First-principles data

rev-vdW-DF2 gives trigonal TiMo3S2Se4Te2 (space group No. 156) a net magnetic moment of 0.03 μB per atom. DFT-PBEsol predicts that tetragonal Nb4CoNi3Ge4 (space group No. 121) has a volume of 14.0 Å³ per atom. SevenNet-0 (machine-learned potential) gives monoclinic Co3Cu2In (space group No. 12) a lowest optical phonon at the zone centre (negative if imaginary) of 106.3 cm⁻¹. DFT-PBEsol gives tetragonal SiO2 (space group No. 141) (+1% [100] uniaxial strain, lateral dimensions fixed) (remark: without LO-TO splitting) a highest zone-center phonon frequency of 1226 cm⁻¹. In experiments on unstrained SiO2 (P42/mnm), the highest zone-centre phonon is 966.2 cm⁻¹ (Raman). WC gives tetragonal Zn2VSe4 (space group No. 82) a net magnetic moment of 0.14 μB per atom. PET-OMat-S (machine-learned potential) gives orthorhombic Rb2CuBrCl2I (space group No. 38) (remark: not the ground state; without LO-TO splitting) a highest zone-center phonon frequency of 292 cm⁻¹. DFT-r2SCAN predicts that orthorhombic Zr2PdSi2 (space group No. 71) (under 6 GPa) has a volume of 16.4 Å³ per atom. r2SCAN+D3(BJ) gives monoclinic CH7N7O4 (space group No. 7) (remark: doubtful) a hole mass (harmonic mean over directions) of 4.680 m_e. GW (G₀W₀@r2SCAN) gives tetragonal Sr2HfTiO6 (space group No. 123) (under 7.5 GPa) an onset of strong absorption (10 per μm) of 5.101 eV, a reflectance at 589 nm of 12.17 %, a refractive index at 589 nm of 2.071, an extinction coefficient at 589 nm of 0.000, a refractive index at 193 nm of 2.038 and an extinction coefficient at 193 nm of 1.113. HSE06+D3(BJ) predicts that triclinic Sn2H7N3O2 (space group No. 2) has a calculated smallest direct gap of 4.162 eV. DFT-PBEsol gives cubic Hf4BC3 (space group No. 221) a density of states within about 0.2 eV of the Fermi level of 0.263 states/eV per atom. MS2 predicts that trigonal HfMoNb (space group No. 156) (remark: doubtful: it includes the strain energy of another functional's geometry) has an energy relative to the P4/nmm structure of 34.19 meV/atom.